Computed values

MgSc2Se4 spinel, neutral native Se interstitial, 28-atom cell; DFT (PBEsol); calculated largest gap near EF 0.819 eV; calculated energy gap between occupied and unoccupied states 0.819 eV [experiment: undoped MgSc2Se4 (Fd-3m): band gap 2.3 eV (powder, optical absorption)]
alpha-Ga2O3 (space group R-3c); vdW-DF-C09; calculated largest gap near EF 2.708 eV; calculated energy gap between occupied and unoccupied states 2.708 eV [experiment: band gap 5.1 eV (α, corundum)]
Ga7AlTe4Se4 (space group P3m1), neutral Se-on-Ga antisite (site 6 of 7), 48-atom cell; HISS; calculated largest gap near EF 0.571 eV; calculated energy gap between occupied and unoccupied states 0.571 eV; total magnetization of the cell 1 μB; largest on-site spin moment 0.200 μB
Ba2Br2FH (space group P-4m2), substitutional Se impurity at the Br site, 1 in 8; HSE06 hybrid DFT; calculated largest gap near EF 3.103 eV; calculated energy gap between occupied and unoccupied states 1.237 eV; total magnetization of the cell 1 μB; largest on-site spin moment 0.480 μB
zincite (OZn); mBJ; calculated largest gap near EF 2.584 eV; calculated energy gap between occupied and unoccupied states 2.584 eV [experiment: band gap 3.2 eV (bulk)]
Ga3In5N8 (space group Pm), substitutional C impurity at the N site (site 7 of 8), 1 in 16; HSE06 hybrid DFT; calculated largest gap near EF 0.695 eV; calculated energy gap between occupied and unoccupied states 0.000 eV
CSi11 (space group Pmm2), neutral native Si interstitial, 48-atom cell; HSE06 hybrid DFT; calculated largest gap near EF 0.577 eV; calculated energy gap between occupied and unoccupied states 0.577 eV
CdHg2SeTe2 (space group Cm), neutral Se vacancy, 36-atom cell; HSE06 hybrid DFT; calculated largest gap near EF 1.157 eV; calculated energy gap between occupied and unoccupied states 1.157 eV
Cd3MgO6Zn2 (space group R3), neutral Cd vacancy, 24-atom cell; HSE06 hybrid DFT; calculated largest gap near EF 0.801 eV; calculated energy gap between occupied and unoccupied states 0.181 eV; total magnetization of the cell 2 μB; largest on-site spin moment 0.679 μB
Cu2InS4Tl (space group I-4), substitutional Ti impurity at the In site, 1 in 4; HSE06 hybrid DFT; calculated largest gap near EF 0.619 eV; calculated energy gap between occupied and unoccupied states 0.000 eV
AgBr4ClPb2 (space group C2/m), substitutional Sn impurity at the Pb site, 1 in 6; HSE06 hybrid DFT; calculated largest gap near EF 3.103 eV; calculated energy gap between occupied and unoccupied states 3.103 eV
F8MgSb2, two-dimensional structure; r2SCAN+D3(BJ)-ATM; calculated largest gap near EF 5.996 eV; calculated energy gap between occupied and unoccupied states 5.996 eV
Cd4Hg2S5Te (space group C222), neutral antisite S on the Hg sublattice, 24-atom cell; HSE06 hybrid DFT; calculated largest gap near EF 1.577 eV; calculated energy gap between occupied and unoccupied states 1.577 eV
Al3B2As5 (space group I-4m2), neutral B vacancy, 50-atom cell; r2SCAN+D3(BJ); calculated largest gap near EF 0.735 eV; calculated energy gap between occupied and unoccupied states 0.000 eV
Ni2O4Si (space group Fd-3m), substitutional C impurity at the O site, 12.5% C; HSE06 hybrid DFT (remark: doubtful); calculated largest gap near EF 1.507 eV; calculated energy gap between occupied and unoccupied states 1.507 eV; total magnetization of the cell 6 μB; largest on-site spin moment 1.718 μB
MgCdZnS3 (space group Cm), neutral S vacancy (next to 2 Cd, 1 Mg and 1 Zn), 36-atom cell; DFT (PBEsol); calculated largest gap near EF 2.020 eV; calculated energy gap between occupied and unoccupied states 2.020 eV